HISS run on YCu2Si2 in I4/mmm finished: mean density of states in a window of roughly ±0.2 eV centred on EF = 0.168 states/eV per atom
HSE12s run on Ta3ZrSiGe3Te4 in Cm finished: computed bandgap = 0.00 eV
HISS run on LaScPt2Zn in I-4m2, on the lattice of SrScPt2Zn finished: mean density of states in a window of roughly ±0.2 eV centred on EF = 0.542 states/eV per atom
MACE-MPA-0 (machine-learned potential) run on SnLaN in P4/nmm (remark: without LO-TO splitting) finished: ω_max(Γ) = 382 cm-1
HSE06 run on HfSc2Zn in P4/mmm finished: cell volume per atom = 21.3 Å3/atom
PBEsol run on Ir3Nb in R-3m finished: cell volume per atom = 14.6 Å3/atom [measured: Ir3Nb (Pm-3m): volume 14.75 Å³/atom (diffraction)]
HSE06 run on RbLaF4 in P4/mmm finished: computed lowest direct band-gap energy E_dir = 8.976 eV
SG4 run on BaSrIn2N2 in Imma finished: computed bandgap = 0.00 eV